B2AlN3 (Imm2); LDA; volume: 7 Å³/atom
hexagonal VB₂; GGA-PBE; volume: 8 Å³/atom; vs experiment: volume 7.93 Å³/atom (295 K, diffraction)
Sr2NI (R-3m); GGA-PBEsol; volume: 26 Å³/atom; vs experiment: volume 26.69 Å³/atom (150 K, diffraction)
ZB GaAs, -1.5% uniaxial strain along [110]; GGA-PBE; volume: 24 Å³/atom; vs experiment: unstrained GaAs (F-43m): volume 22.59 Å³/atom (diffraction)
cubic AlAs, +1.5% biaxial strain in the (110) plane; GGA-PBE; volume: 24 Å³/atom; vs experiment: unstrained AlAs (F-43m): volume 22.67 Å³/atom (diffraction)
TiAl (P2/m); LDA; volume: 15 Å³/atom
HgAs₂O₆ (P-31m, no. 162); LDA; volume: 11 Å³/atom; vs experiment: volume 11.28 Å³/atom (293 K, diffraction)
rock-salt BaS, +0.8% biaxial strain in the (001) plane; GGA-PBEsol; volume: 32 Å³/atom; vs experiment: unstrained BaS (Fm-3m): volume 32.58 Å³/atom (diffraction)
rock-salt SrTe (Fm-3m); GGA-PBE; volume: 38 Å³/atom
rhombohedral BaTiO₃, +1.5% uniaxial strain along [0001]; rigid-ion Morse (force field) (remark: doubtful); volume: 13 Å³/atom; vs experiment: unstrained BaTiO3 (R3m): volume 12.84 Å³/atom (diffraction)
Rb (Im-3m); r²SCAN; volume: 95 Å³/atom; vs experiment: volume 88.23 Å³/atom (77 K, diffraction)
Hf₃TiB₈ (P6/mmm, no. 191); GGA-PBEsol; volume: 9 Å³/atom
GaBP₂ (P3m1, no. 156); LDA; volume: 15 Å³/atom
Ru₂Pt (P-3m1, no. 164); rev-vdW-DF2; volume: 14 Å³/atom
TiAgNiAl (P4mm); GGA-PBEsol; volume: 14 Å³/atom
c-BN; LDA; volume: 6 Å³/atom; vs experiment: volume 5.91 Å³/atom (diffraction)
ZnSiN₂ (P3m1, no. 156), -1% biaxial strain in the (10-10) plane; GGA-PBE; volume: 11 Å³/atom
alpha-NiS (P63/mmc), at 10 GPa; GGA-PBEsol; volume: 12 Å³/atom; vs experiment: NiS (P63/mmc) at ambient pressure: volume 13.71 Å³/atom (300 K, diffraction)
B11 TiAg, +3% biaxial strain in the (001) plane; r²SCAN; volume: 18 Å³/atom; vs experiment: unstrained TiAg (P4/mmm): volume 17.17 Å³/atom (diffraction)
Ga2AlP2Sb (I-4m2); GGA-PBEsol; volume: 23 Å³/atom
Ca4SO3 (Pm-3m); PET-OMAD-S (machine-learned potential); volume: 16 Å³/atom
TaZr₂TiN₄ (P4/mmm, no. 123); PET-OMat-S (machine-learned potential); volume: 11 Å³/atom
hcp Cd, at 2 GPa; GGA-PBEsol; volume: 20 Å³/atom; vs experiment: Cd (P63/mmc) at ambient pressure: volume 21.59 Å³/atom (diffraction)
rock-salt LaP (Fm-3m, no. 225); GGA-PBE; volume: 28 Å³/atom; vs experiment: volume 27.34 Å³/atom (diffraction)
6H-SiC (P6₃mc, no. 186), +1.5% uniaxial strain along [0001]; PET-OMat-S (machine-learned potential); volume: 11 Å³/atom; vs experiment: unstrained SiC (6-layer polytype, P63mc): volume 10.36 Å³/atom (diffraction)
Y₃TiN₄ (Pm-3m, no. 221); GGA-PBE; volume: 13 Å³/atom
MAX-phase Ti₂AlN, -2.4% biaxial strain in the (0001) plane; PET-OMAD-S (machine-learned potential); volume: 12 Å³/atom
rhombohedral LaAlO₃, at 4 GPa; PET-MAD-S 1.6 (machine-learned potential); volume: 11 Å³/atom; vs experiment: LaAlO3 (R-3c) at ambient pressure: volume 10.85 Å³/atom (diffraction)
rock-salt CaO (Fm-3m, no. 225), -1.6% uniaxial strain along [111]; PET-MAD-S 1.6+D3(BJ) (machine-learned potential); volume: 14 Å³/atom; vs experiment: unstrained CaO (Fm-3m): volume 13.95 Å³/atom (298 K, diffraction)
delafossite PtCoO₂, +4.5% biaxial strain in the (0001) plane; GGA-PBEsol; volume: 11 Å³/atom
zinc-blende AlSb; GGA-PBE; volume: 30 Å³/atom; vs experiment: volume 28.86 Å³/atom (diffraction)
AlTaCN (P3m1, no. 156); PET-MAD-S 1.6 (machine-learned potential); volume: 13 Å³/atom